With GW (G0W0@PBE), we obtain for wurtzite GaP (P63mc) a calculated band gap Eg of 2.05 eV. Experiment gives GaP (P63mc) a band gap of 2.19 eV (nanostructure, film, 10 K, photoluminescence excitation). Calculations on trigonal ScCu2GaO4 (P-3m1) ([0001] axis strained by +1.6%, remaining dimensions unchanged) with DFT-LDA yield a calculated minimum direct energy gap of 1.442 eV. With DFT-LDA, we obtain for monoclinic Au3CuSn4 (C2/m) ((001) plane strained biaxially by -3%, remaining dimensions unchanged) a DOS near EF (about ±0.2 eV) of 0.301 states/eV per atom, a strain energy of 30.66 meV atom⁻¹ and an average in-plane stress (σxx + σyy)/2 (tensile > 0) of -8.698 GPa. Calculations on cubic BiRuO3 (Pm-3m) with DFT (PBEsol) yield a lattice parameter a of 3.928 Å, a mass per unit volume of 9.811 g/cm³ and an average nearest-neighbor distance ⟨dNN⟩ of 2.127 Å.